- Zn2SSe in P-4m2, tetragonal: PBE density 4.595 g/cm³, mean distance to the nearest neighbour 2.400 Å, lattice constant a 3.954 Å, lattice constant c 5.588 Å, mean distance from the Zn site to its 4 nearest neighbours 2.422 Å
- vanadium(II) oxide in R-3m, rhombohedral, +1% axial strain in the [0001] direction: PBEsol+U magnetic moment 0.00 μB per atom
- MgCr2O4 in I41/amd, +3% biaxial strain in the (001) plane, other dimensions held: PET-OMat-S (machine-learned potential) (remark: doubtful) energy relative to the unstrained cell 21.28 meV/atom, mean in-plane stress, positive in tension 9.674 GPa
- Ti3Pt3GeSi2 in P-62m, hexagonal: PBEsol volume 14.9 Å³ per atom
- GeSi2O6 in C2, +4.5% shear strain between [100] and [010]: PBE energy relative to the unstrained cell 2.566 meV/atom, shear stress 1.325 GPa
- Hf2ZrTiN4 in Cm, +1.5% biaxial strain in the (010) plane: PET-OMAD-S (machine-learned potential) volume 11.2 Å³ per atom
- NaTaO3 in R3c: MACE-MPA-0+D3(BJ) (machine-learned potential) formation energy -2.86 eV per atom; vs observed: NaTaO3 (orthorhombic perovskite, Pnma): formation enthalpy -1378 kJ/mol (powder, 298 K, oxide melt solution calorimetry with thermochemical cycle)
- orthorhombic platinum monosilicide in Pnma, orthorhombic: revTPSS density of states within about 0.2 eV of the Fermi level 0.231 states/eV per atom
- antiperovskite La3InN in Pm-3m, cubic, biaxial ε∥ = +2.4%, (001) plane: PBEsol volume 26.9 Å³ per atom; vs observed: unstrained La3InN (Pm-3m): volume 26.96 Å³/atom (diffraction)
- A15 Ti3Ir in Pm-3n, cubic, -0.8% axial strain in the [111] direction: PET-MAD-S 1.6 (machine-learned potential) volume 15.6 Å³ per atom; vs observed: unstrained Ti3Ir (Pm-3n): volume 15.71 Å³/atom (diffraction)
- W3MoSe8 in P-6m2, hexagonal, +3% axial strain in the [11-20] direction: GFN1-xTB (tight binding) electron effective mass 1.00 electron masses
- LaVTaO6 in P312: r2SCAN density of states within about 0.2 eV of the Fermi level 0.726 states/eV per atom, spin polarisation near the Fermi level 100 %, largest spin moment on one atom 1.035 μB
- InAlAsSb in P3m1, trigonal, -0.5% axial strain in the [11-20] direction: PET-OMat-S+D3(BJ) (machine-learned potential) lowest optical phonon at the zone centre (negative if imaginary) 34.25 cm⁻¹
- Ca2MgPdCu in Imm2, orthorhombic: PBEsol density of states within about 0.2 eV of the Fermi level 0.507 states/eV per atom
- MgAgZnSn in F-43m, cubic: PBEsol volume 19.2 Å³ per atom
- L12 LaPb3 in Pm-3m: rSCAN (remark: doubtful) mean Fermi velocity 5.340 10⁵ m/s